{"formula": "Ni3Al", "sg": "No. 65", "xc": "r2SCAN meta-GGA", "v_t (polycrystal) [km/s]": 3.066, "Debye temperature (elastic) [K]": 460.8, "lab value": "Ni3Al (Pm-3m): Debye temperature 360 K (X-ray diffraction)"}
{"formula": "InS", "sg": "No. 221", "xc": "HSE12s", "computed energy band gap [eV]": 0.00, "lab value": "InS (orthorhombic, Pnnm): band gap 1.9 eV"}
{"formula": "AgBr3", "sg": "No. 166", "xc": "AM05", "computed direct gap E_g,dir [eV]": 0.174}
{"formula": "NbNO2F6", "sg": "No. 12", "case": "at 1 GPa", "xc": "r2SCAN+D3(BJ)", "remark": "doubtful", "V/N [Å³ per atom]": 12.6}
{"formula": "Hf4SnS3Se7", "sg": "No. 156", "case": "uniaxially strained by +0.8% along [1-100]", "xc": "r2SCAN+D3(BJ)", "V/N [Å³ per atom]": 24.5}
{"formula": "Ca2SnO4", "sg": "I4/mmm", "xc": "GW (G0W0@r2SCAN)", "computed direct gap E_g,dir [eV]": 5.540, "lab value": "Ca2SnO4 (Pbam): band gap 5.05 eV"}
{"formula": "Cs2UO2I4", "sg": "No. 12", "xc": "MACE-MPA-0 (machine-learned potential)", "Hill shear modulus [GPa]": 3.58, "isotropic Young's modulus in the Voigt–Reuss–Hill (VRH) scheme [GPa]": 9.63, "Poisson's ratio from the Hill-averaged bulk and shear moduli": 0.344, "speed of sound (longitudinal, polycrystalline) [km/s]": 1.840, "v_t (polycrystal) [km/s]": 0.897, "Debye temperature (elastic) [K]": 85.48}
{"formula": "SeO2", "sg": "No. 26", "case": "-1% equibiaxial strain in (010)", "xc": "DFT-LDA", "hole effective mass (harmonic mean over directions) [m₀]": 2.173, "E_strained − E_unstrained [meV/atom]": 0.781, "mean in-plane stress σ_∥ (positive = tensile) [GPa]": -0.794}
{"formula": "C10H6Cl2N2S2", "sg": "No. 2", "xc": "PET-OMAD-S+D3(BJ) (machine-learned potential)", "V/N [Å³ per atom]": 11.8, "lab value": "volume 12.72 Å³/atom (153 K, diffraction)"}
{"formula": "ScPtCuGa", "sg": "No. 216", "xc": "DFT (PBEsol)", "density of electronic states g(E) within roughly 0.2 eV on either side of the Fermi level [states/eV per atom]": 0.468, "avg. Fermi velocity v_F [10⁵ m/s]": 5.631}
{"formula": "PbBiPO6", "sg": "No. 149", "xc": "CAM-B3LYP", "computed energy band gap [eV]": 4.73}
{"formula": "RuI3", "sg": "P63/mcm", "case": "+1.5% shear strain between [0001] and [1-100]", "xc": "r2SCAN+D3(BJ)", "density of electronic states g(E) within roughly 0.2 eV on either side of the Fermi level [states/eV per atom]": 0.965, "E_strained − E_unstrained [meV/atom]": 0.110, "shear stress component [GPa]": 0.075}
{"formula": "Ta2Se", "sg": "No. 129", "xc": "BEEF-vdW", "V/N [Å³ per atom]": 19.8, "lab value": "volume 18.67 Å³/atom (diffraction)"}
{"formula": "Nb3Mo5", "sg": "No. 123", "xc": "HSE12s", "computed energy band gap [eV]": 0.00}
{"formula": "HgGaCl4", "sg": "No. 2", "case": "uniaxially strained by -1.2% along [100]", "xc": "GW (G0W0@r2SCAN)", "computed direct gap E_g,dir [eV]": 5.366}
{"formula": "CuTa2O6", "sg": "P42/mnm", "case": "-1.5% uniaxial strain along [110]", "xc": "r2SCAN meta-GGA", "computed energy band gap [eV]": 0.00, "lab value": "unstrained CuTa2O6 (phase not stated): band gap 2.4 eV (approximate)"}
{"formula": "V3Cr3RhGa", "sg": "R3", "xc": "r2SCAN meta-GGA", "remark": "doubtful: a missing or small moment may come from starting with too little spin, or none", "density of electronic states g(E) within roughly 0.2 eV on either side of the Fermi level [states/eV per atom]": 1.387}
{"formula": "NbAs", "sg": "No. 62", "case": "in the MoAs lattice", "xc": "MGGAC", "spectral reflectance at 589 nm [%]": 47.12, "n(589 nm)": 3.479, "optical extinction coefficient at a wavelength of 589 nm": 2.501, "n(193 nm)": 2.221, "optical extinction coefficient at a wavelength of 193 nm": 2.395}
{"formula": "CdIn7", "sg": "No. 225", "xc": "DFT (PBEsol)", "formation energy from the elements [eV atom⁻¹]": 0.01}
{"formula": "Mg3WN4", "sg": "No. 12", "xc": "HSE06 hybrid DFT", "V/N [Å³ per atom]": 12.1}
{"formula": "C4H10NO5Re", "sg": "Pca21", "case": "at 0.5 GPa", "xc": "r2SCAN+D3(BJ)", "unit-cell parameter a [Å]": 12.22, "unit-cell edge length b [Å]": 5.602, "lattice parameter c [Å]": 10.91, "density [g/cm^3]": 3.006, "average nearest-neighbor distance [Å]": 1.248, "shortest H nearest-neighbour distance [Å]": 1.030, "lab value": "C4H10NO5Re (Pca21): a = 12.44, b = 5.748, c = 11.042 Å (100 K, diffraction, on the paper's own axes)"}
{"formula": "CaCN2", "sg": "No. 122", "xc": "DFT (PBEsol)", "density [g/cm^3]": 1.750, "average nearest-neighbor distance [Å]": 1.503, "unit-cell parameter a [Å]": 10.18, "lattice parameter c [Å]": 5.869, "average nearest-neighbor distance at the 4-coordinate Ca site [Å]": 2.322, "lab value": "CaCN2 (R-3m): density 2.29 g/cm³ (given as specific gravity)"}
{"formula": "In2PAs", "sg": "No. 156", "xc": "PET-MAD-S 1.6 (machine-learned potential)", "stiffness matrix element C44 [GPa]": 22.93, "Poisson's ratio from the Hill-averaged bulk and shear moduli": 0.301, "Vickers hardness predicted by an empirical model [GPa]": 4.174, "speed of sound (longitudinal, polycrystalline) [km/s]": 4.346, "v_t (polycrystal) [km/s]": 2.317, "Debye temperature (elastic) [K]": 256.7}
{"formula": "Ag4Cd5Al", "sg": "No. 123", "xc": "DFT (PBEsol)", "remark": "doubtful", "density of electronic states g(E) within roughly 0.2 eV on either side of the Fermi level [states/eV per atom]": 0.315}